First-principles data

Within DFT-PBEsol, h-Al2Ti (-3% biaxial strain in the (100) plane) is found to have a density of states within about 0.2 eV of the Fermi level of 0.462 states/eV per atom, an energy relative to the unstrained cell of 21.98 meV/atom and a mean in-plane stress, positive in tension of -7.934 GPa.

Ag2CaLa (Fm-3m, cubic) was studied in vdW-DF-cx, where its theoretical band gap equals 0.00 eV.

Within DFT-r2SCAN, Nb5Cr (Cmmm) (-1.2% biaxial strain in the (010) plane) is found to have a lowest optical phonon at the zone centre (negative if imaginary) of 121.3 cm⁻¹.

Within DFT-HSE06, CaMgSe3Sr (C2/c, monoclinic) is found to have a theoretical band gap of 3.17 eV.

Within DFT-r2SCAN, CsF5Pb2 (I4/mmm, tetragonal) (-1.6% uniaxial strain along [100]) is found to have a lattice constant c of 13.87 Å, a density of 6.935 g/cm³, a mean distance to the nearest neighbour of 2.446 Å, a shortest distance from Pb to its first shell of neighbours of 2.327 Å, a longest distance from Pb to its first shell of neighbours of 2.408 Å and a mean transverse strain of 0.447 %.

Within MACE-MPA-0 (machine-learned potential), AlMg2Ru (P63/mmc, hexagonal) is found to have a shear modulus (Hill average) of 47.84 GPa, a Young's modulus (Hill average) of 120.8 GPa, an elastic constant C11 of 169.5 GPa, an elastic constant C12 of 78.94 GPa, an elastic constant C13 of 40.70 GPa and an elastic constant C33 of 124.2 GPa.

Fe2P-type GePd2 (+1% biaxial strain in the (0001) plane) was studied in DFT-PBEsol, where its volume equals 14.7 Å³/atom.

Within PET-MAD-S 1.6 (machine-learned potential), Ge6S5Se (C2/m, monoclinic) is found to have a lowest optical phonon at the zone centre (negative if imaginary) of -140.0 cm⁻¹.

Within PET-MAD-S 1.6 (machine-learned potential), Mg2Pt6C (Fm-3m) is found to have a longitudinal speed of sound in a polycrystal of 3.906 km/s, a transverse speed of sound in a polycrystal of 1.861 km/s and an elastic Debye temperature of 254.2 K.

Experiment gives unstrained CdS (F-43m) a volume of 24.81 Å³/atom (diffraction). Within DFT-PBEsol, hawleyite (cadmium sulfide) (+2.4% uniaxial strain along [111]) is found to have a volume of 24.9 Å³/atom.

Within DFT-HSE06, As2CuSc3Te2 (P-4m2, tetragonal) (remark: without LO-TO splitting) is found to have a top optical phonon of 279 cm-1.

Within r²SCAN+rVV10, RuB (Immm) is found to have a density of states within about 0.2 eV of the Fermi level of 0.292 states/eV per atom and a mean Fermi velocity of 6.560 10⁵ m/s.

Within AM05, Ag3Pd5 (Cmmm, orthorhombic) (+0.8% uniaxial strain along [010]) is found to have a volume of 15.2 Å³/atom.

Experimentally, unstrained CuSbS2 (Pnma) has a smallest direct gap of 1.6 eV (300 K, optical absorption). chalcostibite CuSbS2 (Pnma) (+0.5% uniaxial strain along [001]) was studied in DD-RSH-CAM, where its theoretical smallest direct gap equals 1.714 eV.

ordered Cd0.5Zn0.5S0.75Se0.25 (Pmm2, orthorhombic) was studied in WC, where its theoretical band gap equals 1.01 eV.

Zr2AgAuZn2 (P-6m2) (at 5 GPa) was studied in DFT-HSE06, where its lowest optical phonon at the zone centre (negative if imaginary) equals 80.66 cm⁻¹.

Within DFT (LDA), 3R-niobium diselenide (-1% biaxial strain in the (0001) plane) is found to have a density of states within about 0.2 eV of the Fermi level of 0.852 states/eV per atom, a mean Fermi velocity of 2.685 10⁵ m/s, an energy relative to the unstrained cell of 2.646 meV/atom and a mean in-plane stress, positive in tension of -1.995 GPa.

Within HSEsol, Sn4SiGe3 (Pmm2) is found to have a volume of 27.5 Å³/atom.

MoPd3 (R-3m, rhombohedral) (+4.5% shear strain between [1-100] and [11-20]) was studied in EAM (force field), where its energy relative to the unstrained cell equals 4.096 meV/atom and its shear stress equals 1.914 GPa.

Ba2CuO3 (Immm, orthorhombic) was studied in DFT-r2SCAN, where its density of states within about 0.4 eV of the Fermi level equals 0.125 states/eV per atom.

GeNiPd (P4/nmm, tetragonal) (+1.5% uniaxial strain along [110], other dimensions held) was studied in LDA (VWN), where its density of states within about 0.2 eV of the Fermi level equals 0.176 states/eV per atom.

K2Mg2AsP (P4mm) (1 + 1 superlattice) was studied in DFT-r2SCAN, where its energy of formation equals -0.83 eV/atom.

CaZnTe2 (P-31m) was studied in HSE12, where its volume equals 28.4 Å³/atom.

Ge2InS4ScSe (Cm, monoclinic) was studied in DFT-HSE06, where its theoretical band gap equals 0.57 eV.

ordered Rb0.5Li0.5GaS2 (I-4, tetragonal) was studied in DFT-PBEsol (remark: without LO-TO splitting), where its top optical phonon equals 359 cm-1.

Within r²SCAN+D3(BJ), MgLa2GeO6 (R-3) (+3% uniaxial strain along [11-20]) is found to have a lowest optical phonon at the zone centre (negative if imaginary) of 39.12 cm⁻¹, a mean electronic relative permittivity of 4.394 and a long-wavelength refractive index (mean over directions) of 2.096.

AlAu2 (P21/m, monoclinic) was studied in PET-OMAD-S (machine-learned potential) (remark: without LO-TO splitting), where its top optical phonon equals 293 cm-1.

Within DFT (LDA), AgNi2Ru (R-3m, rhombohedral) (on the lattice of CoNi2Ag) is found to have a theoretical band gap of 0.00 eV.

CrMo3 (Immm, orthorhombic) (+2% biaxial strain in the (001) plane) was studied in SevenNet-0 (machine-learned potential) (remark: doubtful: it relaxed to a cell whose proportions differ from the given one's by over 8%), where its energy relative to the unstrained cell equals 7.861 meV/atom and its mean in-plane stress, positive in tension equals 4.314 GPa.

AcO6ScTe (P312, trigonal) (-2% uniaxial strain along [0001]) was studied in DFT-HSE06 (remark: without LO-TO splitting), where its top optical phonon equals 726 cm-1.

Al3As2P (I-4m2, tetragonal) was studied in DFT-PBEsol, where its lowest optical phonon at the zone centre (negative if imaginary) equals 88.33 cm⁻¹, its mean electronic relative permittivity equals 9.188 and its long-wavelength refractive index (mean over directions) equals 3.031.

Within N12, AlCuI4 (I-4, tetragonal) is found to have a shear modulus (Hill average) of 4.24 GPa, a Young's modulus (Hill average) of 9.17 GPa, an elastic constant C11 of 8.19 GPa, an elastic constant C12 of -2.26 GPa and an elastic constant C13 of 3.73 GPa.